Simulation summary

## Y₂Au₃GaAl₄ (P4̄m2, #115)
PBEsol + spin-orbit coupling results
ρ (I ∥ a) at 300 K: 17 uOhm cm
resistivity ρc at T = 300 K: 45 uOhm cm

## Zn₂Mo₃O₈ (P6₃mc, #186)
DFT-r2SCAN results
fixed-lattice el-ph contribution to dE_g/dT at 300 K: -0.71 meV/K
explicit (electron-phonon) part of the zero-point shift of Eg: -629 meV
electron-phonon renormalization of the band gap at 300 K (fixed lattice): -737 meV

## SrCo₂(PO₄)₂ (P1̄, #2)
r2SCAN+U results
average volume per atom: 14 Å^3/atom

## Be₄TeO₇ (F4̄3m, #216)
DFT-r2SCAN results
average volume per atom: 9 Å^3/atom
measured: volume 9.06 Å³/atom (diffraction)

## Ba₂WO₃F₄ (Cc, #9), mobile electrons
r2SCAN + spin-orbit coupling results
thermopower at 300 K for a doping level of 1e+18 cm⁻³: -714 μV K⁻¹
thermopower at 300 K for a doping level of 1e+19 cm⁻³: -516 μV K⁻¹
thermopower at 300 K for a doping level of 1e+20 cm⁻³: -317 μV K⁻¹
thermopower at 300 K for a doping level of 1e+21 cm⁻³: -111 μV K⁻¹

## AgSbS (Pnma, #62)
r2SCAN+rVV10 results
avg. on-site spring constant k of Ag: 49 N/m
avg. on-site spring constant k of Sb: 144 N/m
avg. on-site spring constant k of S: 118 N/m

## Ag₆SbAsS₆ (R3, #146)
DFT-r2SCAN results
phonon cutoff frequency: 360 cm⁻¹
zone-center wavenumber νLO of the highest longitudinal mode: 360 cm⁻¹
phonon band center: 149 cm⁻¹
ΘD from the first moment of the phonon DOS: 286 K
largest phonon band gap: 42 cm⁻¹
vibrational zero-point energy: 27.7 meV per atom

## Sr₂PdTiO₆ (I4/m, #87)
DFT-r2SCAN results
calculated VBM–CBM gap: 1.0 eV

## SrY2O4 (Pnma)
DFT-r2SCAN results
mean vibrational wavenumber of the Sr sublattice: 138 cm⁻¹
mean vibrational wavenumber of the Y sublattice: 196 cm⁻¹
mean vibrational wavenumber of the O sublattice: 370 cm⁻¹

## Lu(SeO₃)Cl (Pnma, #62)
DFT-r2SCAN results
avg. on-site spring constant k of Lu: 221 N/m
avg. on-site spring constant k of Se: 545 N/m
avg. on-site spring constant k of Cl: 58 N/m
avg. on-site spring constant k of O: 244 N/m

## As4Se3 (R-3m)
r2SCAN + spin-orbit coupling results
remark: The undoped crystal's own electrons and holes change the coefficient by 10 μV/K or more up to 10¹⁹ per cm³ at 300 K, up to 10²⁰ at 600 K and up to 10²⁰ at 900 K, and the second set's often at heavier doping and lower temperature too. Those values, of which some even have their sign reversed, hang on the gap, and on giving electrons and holes the same relaxation time. r2SCAN usually makes a gap too narrow. HSE06 gives these bands a gap of 0.14 eV
intrinsic Seebeck coefficient along the a axis at 300 K: -11 μV K⁻¹
intrinsic Seebeck coefficient along the a axis at 600 K: -29 μV K⁻¹
intrinsic Seebeck coefficient along the a axis at 900 K: -47 μV K⁻¹
Seebeck tensor component Scc at 300 K without doping: 64 μV K⁻¹
Seebeck tensor component Scc at 600 K without doping: -13 μV K⁻¹
Seebeck tensor component Scc at 900 K without doping: -48 μV K⁻¹

## WN (Pm-3m)
DFT-r2SCAN results
avg. on-site spring constant k of W: 271 N/m
avg. on-site spring constant k of N: 296 N/m